{"formula": "CsSbSe₂", "sg": "#14", "xc": "r2SCAN+rVV10", "formation energy [eV atom⁻¹]": -0.85}
{"formula": "bismuth thioiodide", "sg": "#123", "xc": "r2SCAN+D4", "formation energy [eV atom⁻¹]": -0.29, "measured": "BiSI (Pnma): formation enthalpy = -116.3 kJ/mol (powder, 298 K, decomposition pressure measurements)"}
{"formula": "CaHfO₄Rb₂", "sg": "#13", "xc": "r2SCAN", "formation energy [eV atom⁻¹]": -2.81}
{"formula": "Al₂O₂Te", "sg": "#36", "xc": "r2SCAN", "formation energy [eV atom⁻¹]": -2.23}
{"formula": "KGaSi", "sg": "P63/mmc", "xc": "r2SCAN", "formation energy [eV atom⁻¹]": -0.20}
{"formula": "rutile palladium(IV) oxide", "xc": "r2SCAN", "formation energy [eV atom⁻¹]": -0.40}
{"formula": "Hg₂MoO₄·H₂O", "sg": "#1", "xc": "r2SCAN", "formation energy [eV atom⁻¹]": -1.24}
{"formula": "ErPO4", "sg": "I41/amd", "xc": "r2SCAN", "formation energy [eV atom⁻¹]": -3.34, "measured": "formation enthalpy = -1985 kJ/mol (powder, 298 K, oxide-melt drop solution calorimetry)"}